Simulation summary

Calculations on HgZnSe2 (space group P63mc) with r²SCAN yield a volume of 26.0 Å³/atom.
Calculations on Ti$_2$S (space group P6$_3$/mmc, No. 194) with r2SCAN+SOC yield a density of states within about 0.2 eV of the Fermi level of 0.691 states/eV per atom.
Calculations on FeMoB$_2$ (space group Amm2, No. 38) with r²SCAN yield a density of states within about 0.2 eV of the Fermi level of 0.394 states/eV per atom, a mean Fermi velocity of 4.115 10⁵ m/s, a spin polarisation near the Fermi level of -19.88 % and a largest spin moment on one atom of 2.331 μB.
Calculations on CsFeF$_6$ (space group R$\bar{3}$m, No. 166) with HSE06 yield an electron effective mass of 2.49 m_e.
Calculations on LiZrIrSn (space group F$\bar{4}$3m, No. 216) with PET-OMat-S (machine-learned potential) yield a lowest optical phonon at the zone centre (negative if imaginary) of 145.5 cm⁻¹.
With HSE06, we obtain for Ti$_2$PtNiSi$_2$ (space group R3m, No. 160) (remark: doubtful: it includes the strain energy of another functional's geometry) a formation energy of -0.95 eV/atom.
Calculations on LaCsSeTe (space group R3m, No. 160) with PBEsol yield a static dielectric constant of 13.0.
Calculations on Ti$_2$FeAuCo$_2$Al$_2$ (space group P$\bar{4}$m2, No. 115) (biaxially strained by -0.75% in the (001) plane) with r²SCAN yield a density of states within about 0.4 eV of the Fermi level of 0.325 states/eV per atom and a largest spin moment on one atom of 1.480 μB.
Calculations on Cs$_2$InH$_4$F (space group P4/mmm, No. 123) with r²SCAN yield a hole mass (harmonic mean over directions) of 0.817 m_e and a median energy of the optical transitions of 8.187 eV.
With SevenNet-l3i5 (machine-learned potential), we obtain for CuAg$_5$ (space group Cmmm, No. 65) (biaxially strained by +3% in the (001) plane) an energy relative to the unstrained cell of 5.184 meV/atom and a mean in-plane stress, positive in tension of 1.361 GPa.
Calculations on Li$_2$GeO$_3$ (space group Cmc2$_1$, No. 36) with PBEsol yield a lattice constant a of 9.616 Å, a lattice constant b of 5.464 Å, a lattice constant c of 4.852 Å, a density of 3.505 g/cm³ and a mean distance to the nearest neighbour of 1.809 Å. Experimentally, it has a = 9.634, b = 5.481, c = 4.843 Å (diffraction, on the paper's own axes) and a density of 3.5 g/cm³ (single crystal, 293 K, ultrasonic velocity).
Calculations on Cd$_2$SnZn$_2$Te$_5$ (space group Cm, No. 8) (Cm ordering, 53% unlike pairs) with PBEsol (remark: doubtful: the cells may differ in a second way, such as a distortion that only some of them made, so their differences needn't come from the stated change) yield an energy relative to the Imm2 order of -4.983 meV/atom.
Calculations on AgSbF$_4$ (space group P4/mmm, No. 123) with HSE06 yield an electron effective mass of 0.51 m_e.
With HSE06, we obtain for RaSb$_2$O$_6$ (space group P$\bar{3}$1m, No. 162) an electron effective mass of 0.38 m_e.
Calculations on Hf2S2SeTe (space group Cm) (at 2 GPa) with rev-vdW-DF2 yield a volume of 23.7 Å³/atom.
With HSE06, we obtain for Pb$_2$In$_2$S$_3$Po$_2$ (space group P$\bar{3}$m1, No. 164) (biaxially strained by +0.8% in the (0001) plane) a computed smallest direct gap of 0.322 eV.